Computed values

monoclinic MgGeSb2O8 (space group C2/m, #12)
functional: MACE-MPA-0 (machine-learned potential)
average volume per atom: 12.9 Å^3/atom

cubic Ti3AlC (space group Pm-3m, #221)
functional: SCAN+rVV10
average volume per atom: 14.4 Å^3/atom

rhombohedral CdZn4Se4Te (space group R3m, #160), P = 2 GPa
functional: r2SCANh+SOC
average volume per atom: 24.1 Å^3/atom

monoclinic CuInSn (space group P21/m, #11)
functional: DFT (PBEsol)
average volume per atom: 21.2 Å^3/atom

BaSnO3 (space group Imma)
functional: MACE-MPA-0 (machine-learned potential)
average volume per atom: 14.6 Å^3/atom
experimental value: BaSnO3 (Pm-3m): volume 13.87 Å³/atom (diffraction)

antifluorite Li2Te (space group Fm-3m), -0.5% biaxial strain in the (001) plane
functional: r2SCAN+D3(BJ)
average volume per atom: 22.1 Å^3/atom
experimental value: unstrained Li2Te (Fm-3m): volume 22.93 Å³/atom (diffraction)

tetragonal Cd5S3Te2 (space group I-4m2, #119)
functional: DFT-LDA
average volume per atom: 27.6 Å^3/atom

orthorhombic Cu2GeS3 (space group Cmc21, #36)
functional: PET-MAD-S 1.6 (machine-learned potential)
average volume per atom: 18.3 Å^3/atom

Rh2PdSn (space group I4/mmm)
functional: DFT (r2SCAN)
average volume per atom: 15.4 Å^3/atom

MgCd2S3 (space group P3m1)
functional: PET-OMAD-S (machine-learned potential)
average volume per atom: 24.0 Å^3/atom

SiO2 (space group P21), at 8 GPa
functional: SCAN+rVV10
average volume per atom: 11.7 Å^3/atom
experimental value: SiO2 (P3121) at ambient pressure: volume 12.62 Å³/atom (diffraction)

trigonal La3LuO6 (space group P3m1, #156), P = 10 GPa
functional: DFT (r2SCAN)
average volume per atom: 14.5 Å^3/atom

h-BN (space group P63/mmc), -1.5% uniaxial strain along [1-100]
functional: r2SCAN+rVV10
average volume per atom: 8.7 Å^3/atom
experimental value: unstrained BN (P63/mmc): volume 9.04 Å³/atom (diffraction)

tetragonal Mg2Y6Ga3Si (space group I4mm, #107), -0.8% equibiaxial strain in (001)
functional: DFT (r2SCAN)
average volume per atom: 23.8 Å^3/atom

rhombohedral Hg2Zn3S2Te3 (space group R3m, #160), -1% equibiaxial strain in (10-10)
functional: Stillinger-Weber (force field)
average volume per atom: 26.4 Å^3/atom

tetragonal Mg2SSe (space group I-42d, #122)
functional: r2SCAN+D4
average volume per atom: 24.2 Å^3/atom

Ca3MgAg2 (space group P4/mmm)
functional: DFT-LDA
average volume per atom: 25.1 Å^3/atom

BaMgCdSb2 (space group F222)
functional: DFT (PBEsol)
average volume per atom: 29.6 Å^3/atom

orthorhombic InGaS2 (space group Pmn21, #31), uniaxially strained by -0.8% along [010]
functional: DFT (r2SCAN)
average volume per atom: 23.0 Å^3/atom

tetragonal TiSnO4 (space group I-4m2, #119), +4.5% equibiaxial strain in (001)
functional: DFT (r2SCAN)
average volume per atom: 13.2 Å^3/atom

CsAu3Se2 (space group P-3m1)
functional: rMS-RPBEl
average volume per atom: 39.0 Å^3/atom
experimental value: volume 29.64 Å³/atom (diffraction)

monoclinic GaBr2 (space group C2/m, #12)
functional: rVV10
remark: doubtful: it relaxed to a cell whose proportions differ from the given one's by over 8%
average volume per atom: 32.1 Å^3/atom

tetragonal Nb6MoZn (space group I4/mmm, #139)
functional: SG4
average volume per atom: 16.9 Å^3/atom

hexagonal Cd3AlB8 (space group P6/mmm, #191)
functional: DFT-LDA
average volume per atom: 9.9 Å^3/atom